First-principles data

According to DFT (PBEsol), tausonite (strontium titanium oxide) has a calculated band gap of 1.85 eV. Measurements on SrTiO3 (Pm-3m) find a band gap of 3.2 eV (cubic perovskite). At the DFT (PBE) level, B2 CoFe shows a largest spin moment on one atom of 2.769 μB, a Drude plasma energy (mean over directions) of 6.404 eV, a resistivity times mean free path, ρλ (mean over directions) of 7.532 10⁻¹⁶ Ω m², a Poisson's ratio (Hill average) of 0.293, a longitudinal speed of sound in a polycrystal of 6.155 km/s and a transverse speed of sound in a polycrystal of 3.333 km/s. As measured, CoFe (Pm-3m) has an ordered moment of 3 μB (CuZn type, for Fe, ordered state). At the PET-OMat-S (machine-learned potential) level, CoTiSi (P$\bar{6}$2m) (ε_[1$\bar{1}$00] = -1%, uniaxial) shows a volume of 12.9 Å³ per atom. At the DFT (PBE) level, ordered GaP$_{0.25}$As$_{0.75}$ (R3m) shows a lattice constant a of 4.022 Å, a lattice constant c of 39.42 Å, a density of 4.821 g/cm³ and a mean distance to the nearest neighbour of 2.447 Å. According to PET-OMat-S (machine-learned potential), Ta$_2$HfV$_2$C$_5$ (Immm) (biaxially strained by +1.6% in the (010) plane) has an energy relative to the unstrained cell of 10.20 meV/atom and a mean in-plane stress, positive in tension of 9.161 GPa. At the MACE-MPA-0 (machine-learned potential) level, Hf2SiGe (Pmmm) (on the lattice of Ti2SiGe) (remark: without LO-TO splitting) shows a top optical phonon of 401 cm⁻¹. According to DFT-LDA, SnGaYMgN$_4$ (Pm) has a volume of 13.9 Å³ per atom. According to vdW-DF, Ga$_3$InSe$_3$S (P3m1) (remark: doubtful: it includes the strain energy of another functional's geometry) has an energy of formation of -0.58 eV per atom. At the HSE06@PBE level, HfSiC$_2$ (R3m) shows a calculated band gap of 2.03 eV. At the optB88-vdW level, SnGeSi (P3m1) (ε_[0001] = +1.2%, uniaxial) shows a density of states within about 0.2 eV of the Fermi level of 0.056 states/eV per atom, an energy relative to the unstrained cell of 1.295 meV/atom and a uniaxial stress, positive in tension of 1.279 GPa. At the rigid-ion Morse (force field) level, ZrGeO$_4$ (zirconium orthogermanate) (P$\bar{4}$m2) shows a lowest optical phonon at the zone centre (negative if imaginary) of -164.1 cm⁻¹. At the PET-OMAD-S (machine-learned potential) level, Hg$_2$GeSe$_4$ (I$\bar{4}$) shows a volume of 26.0 Å³ per atom. As measured, it has a volume of 25.93 Å³/atom (diffraction). At the r2SCAN+rVV10 level, ordered TiS$_{0.4}$Se$_{1.6}$ (P$\bar{3}$m1) shows a density of states within about 0.4 eV of the Fermi level of 0.254 states/eV per atom. At the DFT (PBEsol) level, Zr$_2$SrBaO$_6$ (P4/mmm) shows an energy relative to the Amm2 structure of 0.34 meV/atom. According to DFT (PBEsol), HgKSb (P6$_3$/mmc) (ε_[1$\bar{1}$00] = -4.5%, uniaxial) has a mean transverse strain of 1.814 %. According to DFT (PBEsol), In2GaAlN4 (P21) (+4.5% shear strain between [100] and [010]) has a mean distance to the nearest neighbour of 1.963 Å, a shortest distance from Al to its first shell of neighbours of 1.876 Å and a longest distance from Al to its first shell of neighbours of 1.964 Å. At the PBE+D3(BJ) level, SnCuO$_2$ (P4mm) (under 2 GPa pressure) shows a lattice constant a of 3.849 Å, a density of 6.264 g/cm³ and a mean distance to the nearest neighbour of 2.029 Å. According to optB88-vdW, laitakarite (Bi4Se3) (R-3m) (+1.6% biaxial strain in the (0001) plane) has an energy relative to the unstrained cell of 3.239 meV/atom and a mean in-plane stress, positive in tension of 1.000 GPa. At the vdW-DF level, Sr2HfSnO6 (I4/m) (-3% uniaxial strain along [110]) shows a calculated smallest direct gap of 4.093 eV. According to DFT (PBE), HgCd$_2$Se$_3$ (P3m1) (remark: doubtful) has a shear modulus (Hill average) of 13.07 GPa, a Young's modulus (Hill average) of 35.73 GPa, an elastic constant C11 of 66.21 GPa, an elastic constant C12 of 37.54 GPa, an elastic constant C13 of 30.28 GPa and an elastic constant C33 of 72.60 GPa. According to DFT (PBE), Sn$_4$SiC$_3$ (Pmm2) has a density of 5.826 g/cm³, a mean distance to the nearest neighbour of 2.212 Å, a lattice constant a of 2.940 Å, a lattice constant b of 3.576 Å, a lattice constant c of 14.61 Å and a mean distance from the Sn site to its first shell of neighbours of 2.454 Å. At the DFT-LDA level, Sn$_3$HfS$_2$Se$_6$ (P3m1) (+1.6% equibiaxial strain in (0001), other strain components zero) shows a hole mass (harmonic mean over directions) of 0.539 m_e, an energy relative to the unstrained cell of 5.555 meV/atom and a mean in-plane stress, positive in tension of 2.262 GPa. According to DFT (PBEsol), Ti$_2$LaKO$_6$ (P4/mmm) (initial space group Cm) has an energy relative to the Amm2 structure of 0.00 meV/atom. According to DFT-LDA, Cu$_2$Ni (Fm$\bar{3}$m) has an energy of formation of 0.49 eV per atom. According to DFT (PBE), ScFeLa$_2$O$_6$ (R$\bar{3}$) (ε_[0001] = +3%, uniaxial) (remark: doubtful: the run may have ended in a false, metastable or unconverged electronic or spin state) has a lattice constant c of 13.81 Å. According to revPBE, Pt3PdGe2Si2 (Pm) has a density of states within about 0.2 eV of the Fermi level of 0.263 states/eV per atom. At the DFT (PBEsol) level, GaInSc$_2$S$_6$ (Cm) shows a mean distance from the S site to its first shell of neighbours of 2.610 Å. At the PBE0@PBE level, Zn$_4$CdSSe$_4$ (Imm2) (shear strain of +3.6% between the [001] and [100] directions) shows a calculated band gap of 2.78 eV. According to PET-OMat-S+D3(BJ) (machine-learned potential), Li2TaNbO6 (R3) (-0.5% biaxial strain in the (0001) plane) has an energy relative to the unstrained cell of 0.579 meV/atom and a mean in-plane stress, positive in tension of -1.639 GPa. At the PBE0@PBE level, ZnGeN$_2$ (zinc germanium dinitride) (Pna2$_1$) (at the lattice parameters of ZnSiN$_2$) shows a calculated band gap of 4.36 eV. Experimentally, unstrained ZnGeN2 (Pna21) has a band gap of 3.4 eV (photoluminescence). According to r2SCAN meta-GGA, In$_2$Sc$_2$YN$_5$ (Imm2) (biaxially strained by -2% in the (001) plane) has a hole mass (harmonic mean over directions) of 0.432 m_e, an energy relative to the unstrained cell of 13.22 meV/atom and a mean in-plane stress, positive in tension of -8.637 GPa. At the vdW-DF-cx level, Al$_6$WTa (P4/mmm) shows a calculated band gap of 0.00 eV.